Calculated properties

| crystal | symmetry | case | experimental value | functional | remark | result |
|---|---|---|---|---|---|---|
| Al$_{3}$Ga$_{4}$Sb$_{7}$ | R3 | point defect $\mathrm{V_{Ga}}^{0}$ (site 1 of 2), 28-atom cell, from the pure elements | - | HSE06 | doubtful: it includes the strain energy of another functional's geometry | formation energy 3.2 eV |
| InPd$_{3}$Mg$_{4}$ | P4/mmm | point defect $\mathrm{In_{Pd}}^{0}$ (site 1 of 3), 32-atom cell | - | PBEsol | - | density of states within about 0.4 eV of the Fermi level 0.322 states/eV per atom |
| V2CGe | R3m | (11-20) surface, 5.9 Å film | bulk V2CGe (MAX phase, P63/mmc): band gap = 0 eV (a metal, no gap) | HSE12s | - | calculated band gap 0.0 eV |
| YInV2O8 | I-4m2 | Mo substituting for V (site 2 of 2), 1 in 8 | - | r2SCAN | - | substitution energy 2.7 eV |
| ScCuS2 | P3m1 | - | band gap = 2.05 eV (powder, diffuse reflection spectroscopy) | r2SCAN | - | calculated band gap 1.1 eV |
| CoTi$_{4}$Zr | P4/mmm | - | - | HSE06 | - | density of states within about 0.2 eV of the Fermi level 0.694 states/eV per atom; spin polarisation near the Fermi level -1.47 %; largest spin moment on one atom 1.587 μB |
| Sr$_{3}$AsSb | Pmmn | (100)-oriented surface, 9.5 Å film | - | LDA | - | ionization potential 2.7 eV |
| Rh$_{3}$ScY$_{2}$ | P4/mmm | (101)-oriented surface, 9.4 Å film | - | WC | doubtful: it includes the strain energy of another functional's geometry | surface energy 2.0 J/m2 |
| LaNi2Zn5 | Immm | (010) surface, 3.6 Å film | - | HSE06 | - | work function 3.5 eV |
| Be$_{2}$MgTe$_{3}$ | Cc | (010)-oriented surface, 18.9 Å film | - | mBEEF | - | calculated band gap 2.6 eV |
| Co$_{4}$WV$_{3}$Ge$_{4}$ | Pm | - | - | SOGGA | - | density of states within about 0.4 eV of the Fermi level 0.874 states/eV per atom |
| Ag$_{5}$MgSr | I-4m2 | (100)-oriented surface, 3.6 Å film | - | HISS | - | work function 4.1 eV |
| Ga$_{2}$AuLa$_{3}$ | P4/mmm | - | - | WC | - | density of states within about 0.2 eV of the Fermi level 0.997 states/eV per atom |
| Cs2RbAg3As2 | R-3m | - | - | r2SCAN | - | elastic constant C33 41.41 GPa; elastic constant C44 6.96 GPa; energy of mixing from Cs3Ag3As2 and Rb3Ag3As2 in the R-3m structure 23.49 meV/atom; Poisson's ratio (Hill average) 0.370; longitudinal speed of sound in a polycrystal 2.374 km/s; transverse speed of sound in a polycrystal 1.077 km/s |
| ZnCu$_{3}$Pt | C2/m | - | - | PET-MAD-S 1.6 (machine-learned potential) | - | formation energy -0.2 eV/atom |
| Pd$_{3}$Te$_{2}$ | Cmcm | (100)-oriented surface, 5.8 Å film | - | PBEsol | - | work function 4.6 eV |
| AcSCl | F-43m | - | - | HSE06 | - | calculated smallest direct gap 4.809 eV |
| Al$_{2}$PdTi$_{3}$ | - | (100) surface slab, about 10 Å thick ({110} on the underlying tetragonal axes), with Zn for the outermost Al | - | PBEsol | - | magnetic moment 0.2 μB/atom |
| Pt$_{5}$Se$_{9}$Te | P1 | point defect $\mathrm{Nb_{Pt}}$ (site 5 of 5), 1 in 10 | - | r2SCAN+rVV10 | - | lattice constant a 3.738 Å; lattice constant b 6.720 Å; lattice constant c 13.89 Å; mean distance from the doped site to its 6 nearest neighbours 2.673 Å; change in volume per atom 3.830 % |
| Al$_{2}$BaGe$_{2}$ | I4/mmm | point defect $\mathrm{Sn_{Ge}}$, 1 in 10 | - | r2SCAN | - | density of states within about 0.4 eV of the Fermi level 0.208 states/eV per atom |
| ZnHf$_{2}$C | R-3m | point defect $\mathrm{V_{C}}^{0}$, 28-atom cell, from the pure elements | - | r2SCAN | - | formation energy 3.3 eV |
| AgNiSr$_{3}$ | P-1 | point defect $\mathrm{B_{i}}^{0}$, 30-atom cell, from the pure elements | - | r2SCAN | - | formation energy -0.2 eV |
| xenotime HoPO$_{4}$ | - | (110)-oriented surface, 4.9 Å film | - | HISS | - | largest spin moment on one atom 3.946 μB |
| L21 Fe$_{2}$TiSi | - | (110)-oriented surface, 4.0 Å film | Fe2TiSi (full Heusler L2_1, Fm-3m): band gap = 0.4 eV (film, 300 K, optical absorption) | PBEsol+DMFT | - | calculated band gap 0.0 eV |
| BaSrPd2Zn2 | P-3m1 | In substituting for Zn, 1 in 8 | - | HSE06 | - | density of states within about 0.4 eV of the Fermi level 0.344 states/eV per atom |
| chalcopyrite Ga$_{2}$AsSb | - | (110)-oriented surface, 4.2 Å film | bulk GaAs0.5Sb0.5 (alloy, F-43m): band gap = 0.81 eV | GW (G0W0 from r2SCAN) | - | calculated band gap 2.6 eV |
| PdTa$_{2}$ | P4/nmm | (001)-oriented surface, 9.3 Å film | - | PBEsol | - | work function 4.3 eV |
| In$_{3}$Y$_{2}$ | Fdd2 | - | - | N12 | - | density of states within about 0.4 eV of the Fermi level 0.722 states/eV per atom |
| pyrochlore Ta$_{2}$Ca$_{2}$O$_{7}$ | - | - | - | vdW-DF2 | - | calculated widest gap near the Fermi level 2.448 eV; calculated gap between filled and empty levels 2.448 eV |
| Ca5LaAg4Ga2 | Cmmm | close pair | - | HSE06 | doubtful: it includes the strain energy of another functional's geometry | interaction energy of the pair (negative for attraction) -0.065 eV |
| Mg5La4Y | P4/mmm | (110) surface, 11.0 Å film | - | vdW-DF2 | doubtful: it includes the strain energy of another functional's geometry | surface energy 0.7 J/m2 |
| Bi$_{2}$Ni$_{3}$Se$_{2}$ | I2$_{1}$3 | point defect $\mathrm{Te_{Se}}$, 1 in 8 | - | SevenNet-l3i5 (machine-learned potential) | - | substitution energy 0.0 eV |